Calculated properties

crystal, space group, case, method, remark, volume [Å³ per atom], measured
FeNi5Ga2, "I4/mmm, No. 139", -, HSEsol, doubtful: it relaxed to a cell whose proportions differ from the given one's by over 8%, 11.4, -
SbBr3 (antimony(III) bromide), "P-1, No. 2", external pressure of 2 GPa, SevenNet-l3i5+D3(BJ) (machine-learned potential), -, 30.2, SbBr3 (P212121) at ambient pressure: volume = 34.39 Å³/atom (diffraction)
Sr2Mg2HfScPt4, "C222, No. 21", -, optPBE-vdW, -, 22.9, -
TaNbAs4, Cm, -3% uniaxial strain along [001], HISS+SOC, -, 17.3, -
LuCoIrGe2, "I-4m2, No. 119", biaxially strained by -1.5% in the (001) plane, r2SCAN, -, 15.9, -
TaZr3CN3, "Pmm2, No. 25", -, HSE06, -, 11.7, -
Sc2S3, R-3c, -, r2SCAN+D3(BJ)-ATM, -, 20.9, -
NbAuAl2, P4/mmm, -1% biaxial strain in the (100) plane, PET-OMat-S (machine-learned potential), -, 16.2, -
CuAuS4Cl2, C2, -, SevenNet-0+D3(BJ) (machine-learned potential), -, 23.2, -
NiIn2, "I4/mcm, No. 140", -, PET-OMat-S (machine-learned potential), -, 19.0, -
Pb4SnSe2Te3, "R3m, No. 160", -, PBEsol, -, 30.9, -
orthorhombic OsB2, Pmmn, +2% biaxial strain in the (001) plane, PET-OMat-S (machine-learned potential), -, 9.6, unstrained OsB2 (Pmmn): volume = 9.18 Å³/atom (diffraction)